## TiAl [P-6m2], -0.8% biaxial strain in the (11-20) plane
r2SCAN results
remark: without LO-TO splitting
top zone-centre optical mode: 361 cm^-1

## Sn3Ge3N8 [R3]
PET-OMAD-S (machine-learned potential) results
remark: without LO-TO splitting
top zone-centre optical mode: 789 cm^-1

## FeP [P6_3/mmc]
MACE-MPA-0 (machine-learned potential) results
remark: doubtful: it relaxed to a cell whose proportions differ from the given one's by over 8%; without LO-TO splitting
top zone-centre optical mode: 358 cm^-1

## B2 LaMg [Pm-3m], +1% biaxial strain in the (110) plane
PET-OMAD-S (machine-learned potential) results
remark: without LO-TO splitting
top zone-centre optical mode: 194 cm^-1

## hexagonal ZnTe [P6_3mc]
PBE+D3(BJ) results
remark: without LO-TO splitting
top zone-centre optical mode: 188 cm^-1
lab value: ZnTe (zinc blende, F-43m): highest zone-centre phonon 177 cm⁻¹ (single crystal, 300 K, off-resonance Raman)

## L12-ordered Fe3Pt, -1% biaxial strain in the (001) plane
EAM (force field) results
remark: without LO-TO splitting
top zone-centre optical mode: 268 cm^-1

## antiperovskite Ti3AlN, +3% uniaxial strain along [110], other dimensions held
MACE-MPA-0+D3(BJ) (machine-learned potential) results
remark: without LO-TO splitting
top zone-centre optical mode: 512 cm^-1

## Na2Au2TeSe [P4mm], at 0.5 GPa
PBEsol results
remark: without LO-TO splitting
top zone-centre optical mode: 175 cm^-1

## Ge2NCl, 2D sheet
SevenNet-l3i5 (machine-learned potential) results
remark: without LO-TO splitting
top zone-centre optical mode: 556 cm^-1

## SnO [Pmn21], -1% uniaxial strain along [001]
PET-OMat-S+D3(BJ) (machine-learned potential) results
remark: without LO-TO splitting
top zone-centre optical mode: 463 cm^-1

## YCoGa5 [P4/mmm], at 6 GPa
r2SCAN results
remark: without LO-TO splitting
top zone-centre optical mode: 286 cm^-1

## GaAlNP [P3m1], +1.6% biaxial strain in the (0001) plane, other dimensions held
r2SCAN results
remark: without LO-TO splitting
top zone-centre optical mode: 706 cm^-1